Within PET-MAD-S 1.6 (machine-learned potential), GeO₈W₃ (#47) is found to have an arithmetic mean of the Voigt and Reuss shear moduli of 142.0 GPa, a modulus of elasticity (Hill average) of 361.9 GPa, a ν_VRH of 0.275, a polycrystalline P-wave velocity of 6.848 km s⁻¹, a transverse sound velocity vt of the polycrystalline aggregate of 3.818 km s⁻¹ and an elastic-constant Debye temperature TD of 574.6 K. NTa (#186) was studied in PBE, where its N(E) within ~0.2 eV of EF equals 0.211 states/eV per atom. Within r2SCAN, CaCdHg₆S₈ (#111) is found to have a me* of 0.08 m_e. Within LDA (VWN), CLi₄SeTl₂ (#166) is found to have a theoretical band gap Eg of 0.00 eV. Within GLLB-SC, InAl4BN6 (P3m1) is found to have a theoretical minimum direct band gap of 2.419 eV. K₂O₄W (#12) (-0.8% biaxial strain in the (001) plane) was studied in PBEsol, where its longest center-to-vertex distance in the O coordination polyhedron equals 1.786 Å and its strain along the (001) plane normal equals 0.386 %. MgO₂Zn (#156) (+3% biaxial strain in the (0001) plane, other dimensions held) was studied in mBJ, where its me* equals 0.43 m_e. Within SevenNet-0 (machine-learned potential), rhombohedral BaO₃Ti (-3% uniaxial strain along [0001]) is found to have a ΔE vs. the undeformed cell of 7.626 meV per atom and an axial stress under uniaxial loading (tensile positive) of -6.254 GPa. CoLa₂O₆Sn (#225) (at 10 GPa) was studied in PBEsol+U, where its total magnetic moment per atom equals 0.30 Bohr magnetons per atom. BCNbV (#160) was studied in LDA, where its formation energy equals -0.55 eV/atom. Within CHGNet 0.3.0 (machine-learned potential), MnTe (Fm-3m) is found to have a bulk elastic modulus of 32 GPa. In the lab, MnTe (P63/mmc) shows a bulk modulus of 54 GPa. delta-NNb (on the lattice of ZrN) was studied in AM05, where its bulk elastic modulus equals 189 GPa. Measurements on NNb (Fm-3m) find a bulk modulus of 319 GPa (on a polycrystal). A 2D form of CdO₄Sn₃ was studied in PBE (remark: doubtful), where its VBM depth below vacuum equals 5.18 eV. Within PBEsol, AlF₇Na₂Ni weberite is found to have a lattice parameter a of 7.028 Å, a lattice parameter b of 10.03 Å, a length of lattice vector c of 7.347 Å, a ρ_calc of 3.393 g/cc, an average nearest-neighbor distance of 1.935 Å and a shortest Ni–neighbor distance in the first coordination shell of 1.971 Å. Experimentally, it has a = 7.07, b = 10.04, c = 7.31 Å (powder, on the paper's own axes). Within MACE-MPA-0 (machine-learned potential), GaO₆SbSr₂ (#87) is found to have a volume per atom of 12.7 Å3/atom. SiY (#225) was studied in PBEsol, where its N(E) within ~0.2 eV of EF equals 0.892 states/eV per atom and its ⟨vF⟩ equals 5.339 10⁵ m/s. Within PET-OMAD-S (machine-learned potential), K₂NbO₆Ta (#160) (+4.5% biaxial strain in the (0001) plane, other dimensions held) is found to have a ΔE vs. the undeformed cell of 46.13 meV per atom and a mean in-plane stress (negative in compression) of 11.03 GPa. Within PBE, Hf₅Si₃ (#193) (on the lattice of Ti5Si3) is found to have a N(E) within ~0.4 eV of EF of 0.376 states/eV per atom. NbO₈Si₂Y (#82) was studied in MACE-MPA-0 (machine-learned potential), where its volume per atom equals 10.4 Å3/atom. SnSi3O8 (P2/m) (+1.5% uniaxial strain along [001]) was studied in r2SCAN, where its direction-averaged hole mass mh (harmonic mean) equals 1.389 m_e, its ΔE vs. the undeformed cell equals 1.615 meV per atom and its axial stress under uniaxial loading (tensile positive) equals 4.227 GPa. Within PET-OMat-S (machine-learned potential), Cl₃CsSr (#1) (+2.25% shear strain between [100] and [010]) (remark: doubtful) is found to have a ΔE vs. the undeformed cell of 0.353 meV per atom and a tangential stress of 0.137 GPa. Within MACE-MPA-0 (machine-learned potential), Hf₂LaNaTe₆ (#38) is found to have a formation energy of -0.82 eV/atom. Within PET-MAD-S 1.6+D3(BJ) (machine-learned potential), As₄S₄SeTe (#44) (+1.5% uniaxial strain along [100]) is found to have a ΔE vs. the undeformed cell of 1.258 meV per atom and an axial stress under uniaxial loading (tensile positive) of 0.913 GPa. Within WC, a 2D form of MoS₅SeTa₂ (remark: doubtful) is found to have an E_vac − E_CBM of 5.72 eV. Within PBEsol, MnS2 (Pnma) is found to have a N(E) within ~0.4 eV of EF of 0.476 states/eV per atom and a highest spin magnetic moment among all atomic sites of 2.086 μ_B. Experimentally, MnS2 (pyrite, Pa-3) has an ordered moment of 5 μB (for Mn). GeO₄Si (#65) (+2% biaxial strain in the (001) plane, other dimensions held) was studied in GW (G0W0 from PBE), where its theoretical minimum direct band gap equals 4.978 eV. FeMnNi (#42) was studied in MEAM (force field), where its volume per atom equals 11.8 Å3/atom. AlBiO₃ (#160) (at 2.5 GPa) was studied in r2SCAN+D4, where its theoretical minimum direct band gap equals 3.368 eV. PbSe₂Sn (#166) (+3.6% uniaxial strain along [11-20], other dimensions held) was studied in PET-OMat-S (machine-learned potential), where its ΔE vs. the undeformed cell equals 8.101 meV per atom and its axial stress under uniaxial loading (tensile positive) equals 2.427 GPa. palmierite-type O₈Sr₃V₂ was studied in r2SCAN, where its frequency of the lowest Γ-point optical mode (negative values denote imaginary frequencies) equals -67.58 1/cm, its average ε∞ equals 3.590, its direction-averaged n(0) equals 1.895 and its double refraction (ne − no) equals 0.012. Within PET-OMAD-S (machine-learned potential), GaInN₂ (#187) is found to have a formation energy of -0.01 eV/atom. Within r2SCAN, L11 CuPt is found to have a N(E) within ~0.2 eV of EF of 0.359 states/eV per atom and a ⟨vF⟩ of 8.444 10⁵ m/s.